Simulation summary

When Ba2TiZrO6 (P4/mmm) is calculated with SevenNet-0 (machine-learned potential), the volume is 14.3 Å³/atom.
When orthorhombic Mg2CrSO8 (No. 38) is calculated with PET-OMat-S (machine-learned potential), the volume is 12.1 Å³/atom.
We ran DFT-LDA on orthorhombic Ta2NbP3 (No. 46) and found that its volume is 17.2 Å³/atom.
We ran vdW-DF2 on 3R-InSe (at 1.5 GPa) and found that its volume is 32.2 Å³/atom.
We ran DFT-LDA on cubic BaZrO3 (started as P4mm) and found that its volume is 14.3 Å³/atom. As measured, it has a volume of 14.73 Å³/atom (diffraction).
We ran RPBE on cubic RbSnI3 and found that its volume is 52.8 Å³/atom. Measurements on RbSnI3 (Pnma) find a volume of 41.84 Å³/atom (diffraction).
When KNaSn7 (P3m1) is calculated with PET-OMat-S (machine-learned potential), the volume is 31.2 Å³/atom.
We ran PET-OMAD-S (machine-learned potential) on tetragonal Ag6ZnTl (No. 123) and found that its volume is 17.1 Å³/atom.
We ran PET-OMat-S (machine-learned potential) on rhombohedral FeF3 (No. 167) and found that its volume is 13.7 Å³/atom. In the lab, FeF3 (R-3c) shows a volume of 12.98 Å³/atom (diffraction).
When Na4Au2SbAs (Amm2) is calculated with GGA-PBE, the volume is 24.8 Å³/atom.
We ran GGA-PBEsol on tetragonal SiGe3 (No. 115) (-1% biaxial strain in the (001) plane) and found that its volume is 21.7 Å³/atom.
When RuCo2NiSi8 (Cm) is calculated with PET-OMAD-S (machine-learned potential), the volume is 13.2 Å³/atom.
We ran GFN1-xTB (tight binding) on orthorhombic BN (No. 42) and found that its volume is 9.3 Å³/atom. When BN (F-43m) is measured, the volume is 5.91 Å³/atom (diffraction).
We ran r2SCAN meta-GGA on Ta2GeC (Immm) and found that its volume is 15.1 Å³/atom.
When tetragonal Ag4SnSe2S2 (No. 113) is calculated with SevenNet-0 (machine-learned potential), the volume is 24.8 Å³/atom.
When tetragonal CsFe2SiAs (No. 107) (spins alternating (110) planes) is calculated with GGA-PBEsol, the volume is 21.8 Å³/atom.
We ran r2SCAN meta-GGA on monoclinic W3MoSi8 (No. 10) (+3% biaxial strain in the (010) plane) and found that its volume is 14.1 Å³/atom.
We ran GGA-PBE on BSb (Pm-3m) and found that its volume is 16.4 Å³/atom.
When hexagonal CdZnS2 (No. 186) (+1% biaxial strain in the (10-10) plane) is calculated with GGA-PBEsol, the volume is 22.1 Å³/atom.
When AuTe2I (Pmma) is calculated with GGA-PBEsol, the volume is 29.9 Å³/atom. In the lab, it shows a volume of 30.24 Å³/atom (diffraction).
When tetragonal La2Sb (No. 139) (+1.6% biaxial strain in the (001) plane) is calculated with GGA-PBEsol, the volume is 32.1 Å³/atom. Experimentally, unstrained La2Sb (I4/mmm) has a volume of 32.32 Å³/atom (diffraction).
When marcasite FeS2 (Pnnm) is calculated with GGA-PBE, the volume is 13.7 Å³/atom. Experiment gives FeS2 (Pnnm) a volume of 13.61 Å³/atom (diffraction).
When trigonal SnSi2 (No. 156) is calculated with GGA-PBE, the volume is 25.0 Å³/atom.
We ran rigid-ion Morse (force field) on hexagonal Mg2ZnO3 (No. 187) (+0.5% biaxial strain in the (0001) plane) and found that its volume is 11.2 Å³/atom.
When zinc blende GaN (No. 216) is calculated with GFN1-xTB (tight binding), the volume is 12.9 Å³/atom. Experiment gives GaN (P63mc) a volume of 11.52 Å³/atom (diffraction).
We ran GGA-PBEsol on trigonal Al6PAs2Sb3 (No. 156) (+2.25% biaxial strain in the (0001) plane) and found that its volume is 26.4 Å³/atom.
When rhombohedral Fe4Co3 (No. 146) is calculated with GGA-PBE, the volume is 11.4 Å³/atom.
We ran SevenNet-0 (machine-learned potential) on orthorhombic Li2CuO2 (No. 44) and found that its volume is 10.7 Å³/atom. In experiments on Li2CuO2 (Immm), the volume is 9.80 Å³/atom (diffraction).
When cubic MgPdZn2 (No. 225) is calculated with GGA-PBEsol, the volume is 14.7 Å³/atom.
When monoclinic InGaAlN3 (No. 8) (+3% biaxial strain in the (001) plane) is calculated with GGA-PBEsol, the volume is 12.8 Å³/atom.
We ran GGA-PBE on KBiHf2O6 (Amm2) (+2.4% biaxial strain in the (001) plane) and found that its volume is 14.8 Å³/atom.
We ran PET-OMat-S (machine-learned potential) on monoclinic NbTi3O8 (No. 12) and found that its volume is 11.1 Å³/atom.